CuFeCoGe2 in Pmma, Li substituting for Cu, 25% Li; DFT-PBEsol; density of states within about 0.4 eV of the Fermi level 0.651 states/eV per atom
L12 Pt3Ag in No. 221, As_Ag center, 1 in 8; DFT-HSE06; substitution energy -0.50 eV
orthorhombic HfNbTi2O8 in No. 25; DFT (LDA); density of states within about 0.4 eV of the Fermi level 0.436 states/eV per atom
BaTiO3 in Amm2; HISS; calculated widest gap near the Fermi level 4.457 eV; calculated gap between filled and empty levels 4.457 eV [expt.: BaTiO3 (P4mm): band gap 3.2 eV]
monoclinic Nb3CN2 in No. 4, (110) slab, 8.8 Å film; r2SCAN+D3(BJ); density of states within about 0.2 eV of the Fermi level 0.465 states/eV per atom
monoclinic AlNbO4 in No. 15, (010) slab, 10.1 Å film; DFT-HSE06; ionization potential 8.02 eV
tetragonal Ta5Pd in No. 123, (110) slab, 7.0 Å film; HISS; work function 4.68 eV
hexagonal TaCrB4 in No. 191, (11-20) slab, 7.6 Å film; DFT-HSE06; density of states within about 0.2 eV of the Fermi level 0.191 states/eV per atom; spin polarisation near the Fermi level 45.53 %